DFT results

Within PBEsol, tetragonal MoSi2(001) surface (thickness t = 15.7 Å) is found to have a work function of 4.5 eV. In experiments on MoSi2 (I4/mmm), the work function is 4.73 eV. Within PBEsol, the (11-20) surface of HfMoN2 (P-6m2) (4.5 Å film) is found to have a work function of 3.8 eV. A film, in (10-11) orientation, of ordered Mg0.75Cd0.25 (thickness ≈ 7 Å, Ag substituted for the outermost Cd) was studied in revPBE, where its work function equals 3.2 eV. Within PBEsol, the (11-20) surface of Pb3C2Ge (P3m1) (5.9 Å film) is found to have a work function of 3.6 eV. Within PBE, a film, in (10-10) orientation, of Ni (thickness ≈ 9 Å, Pt substituted for the outermost Ni) is found to have a work function of 5.5 eV. Within PBEsol, a (001) film of MoPt2 (about 12 Å thick) is found to have a work function of 5.6 eV. Within r2SCAN, Ta2Nb2CN3(11-20) surface (P3m1) (thickness t = 7.5 Å) is found to have a work function of 4.4 eV. NbSiAs(100) surface (P4/nmm) (thickness t = 13.9 Å) was studied in PBE, where its work function equals 4.4 eV. ordered NiGe0.5Si0.5(010) surface (P21/m) (thickness t = 5.1 Å) was studied in PBEsol, where its work function equals 4.7 eV. CaNiGeH(100) surface (P4/nmm) (thickness t = 3.9 Å) was studied in PBE, where its work function equals 3.8 eV. CuAuSn(001) surface (I4/mmm) (thickness t = 19.2 Å) was studied in PBE, where its work function equals 4.5 eV. CoNiSi2(010) surface (Pmc21) (thickness t = 5.8 Å) was studied in PBE, where its work function equals 4.3 eV. Within PBEsol, alpha-Y(10-10) surface (thickness t = 15.6 Å) is found to have a work function of 3.4 eV. In experiments on Y (P63/mmc), the work function is 3.2 eV (polycrystal). Within PBE, the (001) surface of PtNi3 (C2/m) (8.5 Å film) is found to have a work function of 5.2 eV. Within r2SCAN, cubic TiH2(111) surface (thickness t = 5.1 Å) is found to have a work function of 4.1 eV. Ta2WMo2(010) surface (Fmmm) (thickness t = 9.1 Å) was studied in PBEsol, where its work function equals 4.8 eV. rock-salt TaC(001) surface (Fm-3m) (thickness t = 8.9 Å) was studied in PBEsol, where its work function equals 3.6 eV. Measurements on it find a work function of 4.3 eV ((001) face, experiment quoted from Aizawa). L12 Pd3Sn(111) surface (thickness t = 6.9 Å) was studied in PBEsol, where its work function equals 4.8 eV. TiMg(110) surface (Pm-3m) (thickness t = 7.1 Å) was studied in PW91, where its work function equals 4.2 eV. Within PBE, the (100) surface of PtPdSi (I-4m2) (4.0 Å film) is found to have a work function of 5.1 eV. A film, in (010) orientation, of HfNi (around 15 Å in thickness) was studied in PBE, where its work function equals 3.9 eV. TiMoSi4(110) surface (F222) (thickness t = 8.2 Å) was studied in PW91, where its work function equals 4.1 eV. 2H-Ag(0001) surface (thickness t = 12.1 Å) was studied in PBE, where its work function equals 4.4 eV. Measurements on Ag (fcc, Fm-3m) find a work function of 4.31 eV (thermal work function). The (10-10) surface of hcp Cd (P63/mmc) (12.7 Å film) was studied in PBEsol, where its work function equals 4.2 eV. As measured, Cd (hexagonal close packed, P63/mmc) has a work function of 4.22 eV.